Calculated properties

Compound	Symmetry	Functional	Atomic volume [Å³ per atom]	experiment
ZnMnI4	P-42c	r2SCAN+U+rVV10	37	-
Fe2PdBr8	C2/m	r2SCAN+U+rVV10	31	-
Li4ZnFe3O8	R-3m	DFT-r2SCAN	9	-
silver tetrachloroaurate	C2/c	DFT-r2SCAN	26	volume = 24.88 Å³/atom (diffraction)
PtSi2O6	P-1	r2SCAN+rVV10	12	-
B2 TiOs	Pm-3m	DFT-PBE	15	volume = 14.61 Å³/atom (diffraction)
LiNbO3-type manganese metastannate	-	r2SCAN+U	12	MnSnO3 (R-3): volume = 12.02 Å³/atom (diffraction)
TiVF6	P2_1/c	r2SCAN+U	14	-
ThFe2Al3	Cmmm	DFT-r2SCAN	17	-
orthorhombic calcium ferrate(IV)	-	DFT-r2SCAN	11	-
BaGd3O4N	Cmc2_1	DFT-PBE	17	-
Pd2ZrGa	Fm-3m	DFT-r2SCAN	17	-
Rb2Hg3Se4	Ibam	DFT-PBE	33	-
La3Ir7B2	R-3m	DFT-r2SCAN	17	-
Cs2CuTaSe4	C2	r2SCAN+rVV10	33	-
Ni3Fe2Te2O12	R3	DFT-r2SCAN	10	-